Simulation summary

MgAl2Si2 [P-3m1, trigonal]
functional: DFT (r2SCAN)
ΔE_f: -0.03 eV/atom

Al2Co [P4/mmm]
functional: hybrid DFT (HSE06)
average DOS within approximately ±0.4 eV of the Fermi level: 0.274 states/eV per atom
G_VRH: 74.97 GPa
Hill-averaged Young's modulus: 190.4 GPa
highest zone-center phonon frequency of the computed cell: 419.7 cm-1
Hill-averaged Poisson ratio: 0.270
longitudinal sound velocity v_l (polycrystalline): 7.406 km/s

AgIn2Sn [P4mm, tetragonal]
functional: hybrid DFT (HSE06)
mean atomic volume: 24.2 Å³/atom

rhombohedral BaTiO3, uniaxial [11-20] strain of +1.5%, laterally clamped
functional: PET-OMat-S (machine-learned potential)
elastic strain energy: 1.932 meV atom⁻¹
uniaxial stress σ (positive in tension): 2.987 GPa

BaMgIn3 [I4mm, tetragonal]
functional: DFT (PBEsol)
bulk modulus B_0: 38 GPa

Be3Zn3S5Se [P3m1], +2% biaxial strain in the (0001) plane
functional: hybrid DFT (HSE06)
calculated VBM–CBM gap: 3.30 eV

K3Ag3BiP [R3m, rhombohedral]
functional: DFT (PBEsol)
m_h* (harmonic average over directions): 0.557 m_0
G_VRH: 10.03 GPa
Hill-averaged Young's modulus: 26.38 GPa
highest zone-center phonon frequency of the computed cell: 304.5 cm-1
energy of mixing ΔE_mix (reference states: K3Ag3Bi2 and K3Ag3P2, both in space group R-3m): 15.81 meV atom⁻¹
Hill-averaged Poisson ratio: 0.315

RuPdNi2 [P4/mmm, tetragonal]
functional: r²SCAN+rVV10
calculated VBM–CBM gap: 0.00 eV

LiTiRhSi [F-43m, cubic]
functional: PBEsol on HSE06 bands+SOC
direction-averaged μ_e at 300 K: 114.8 cm² V⁻¹ s⁻¹
p-type carrier mobility at 300 K (orientational average): 23.19 cm² V⁻¹ s⁻¹

Cu2SnS3 [Cc, monoclinic], -0.5% uniaxial strain parallel to [001]
functional: DFT (PBEsol)
first-shell S bond distance (max.): 2.519 Å
mean lateral strain ε_lat: 0.165 %

wurtzite-derived Mg2PN3
functional: PET-OMat-S+D3(BJ) (machine-learned potential)
mean atomic volume: 10.7 Å³/atom
lab value: volume 10.87 Å³/atom (diffraction)

NaAgZnS2 [P3m1, trigonal]
functional: DFT (r2SCAN)
remark: doubtful: the gap is so narrow that the bands may be inverted
electron effective mass m*: 0.16 m_0